With r2SCAN, we obtain for tetragonal NbNi2Cu [P4/mmm] a volume of 13 Å³/atom.
With r2SCAN+D3(BJ), we obtain for orthorhombic Cs2CaICl3 [Immm] a volume of 40 Å³/atom.
With BEEF-vdW, we obtain for tetragonal ordered Ba2.5Sr0.5Zn [I4/mmm] a volume of 48 Å³/atom.
When BiInO3 (Pna21) is measured, the volume is 13.99 Å³/atom (diffraction). With PET-OMat-S (machine-learned potential), we obtain for orthorhombic perovskite bismuth indate [Pna21] a volume of 15 Å³/atom.
With HSE12, we obtain for Ta3Hg [Pm-3n] a volume of 18 Å³/atom.
Calculations on tetragonal Nb2Pb [I4/mmm] with HSE06 yield a volume of 20 Å³/atom.
With MACE-MPA-0 (machine-learned potential), we obtain for tetragonal ScSbSe [P4/nmm] a volume of 24 Å³/atom.
With PBEsol, we obtain for monoclinic Mo3Ir [P2/m] a volume of 15 Å³/atom.
With optB88-vdW, we obtain for tetragonal Ti2Ir2BiSb [P-4m2] a volume of 21 Å³/atom.
With HSE06, we obtain for monoclinic ZrAu2CuZn2 [C2/m] a volume of 17 Å³/atom.
Calculations on tetragonal LaTaPO [P4/nmm] with HSE06 yield a volume of 19 Å³/atom.
With MACE-MPA-0 (machine-learned potential), we obtain for cubic CsYbCl3 a volume of 32 Å³/atom.
Calculations on hexagonal NaMgAt3 [P63/mmc] (P = 3 GPa) with GAM yield a volume of 38 Å³/atom.
With PBEsol, we obtain for monoclinic ZrNbN2 [C2/m] a volume of 11 Å³/atom.
With PBEsol, we obtain for trigonal Cd3ZnS2Te2 [P3m1] (P = 4.5 GPa) a volume of 26 Å³/atom.
Calculations on InAl3P4 [P-4m2] (at 1 GPa) with r2SCAN yield a volume of 21 Å³/atom.
With LDA, we obtain for orthorhombic silicon ditelluride [Ibam] (P = 6 GPa) a volume of 25 Å³/atom.
In the lab, Nb3B4 (Immm) shows a volume of 10.97 Å³/atom (diffraction). With r2SCAN+D3(BJ)-ATM, we obtain for orthorhombic Nb3B4 [Immm] a volume of 10 Å³/atom.
Calculations on tetragonal BiSO [I4/mmm] with HSE06 yield a volume of 19 Å³/atom.
With r2SCAN, we obtain for β-LiAl [Fd-3m] a volume of 16 Å³/atom.
With PBEsol, we obtain for tetragonal TiRuAl2 [I-4m2] a volume of 14 Å³/atom.
With PBEsol, we obtain for tetragonal AuAs [I4/mmm] a volume of 19 Å³/atom.
With optB88-vdW, we obtain for hexagonal Al2C [P63/mmc] a volume of 14 Å³/atom.
Calculations on rhombohedral Al4BiAsSb2 [R3m] with rev-vdW-DF2 yield a volume of 29 Å³/atom.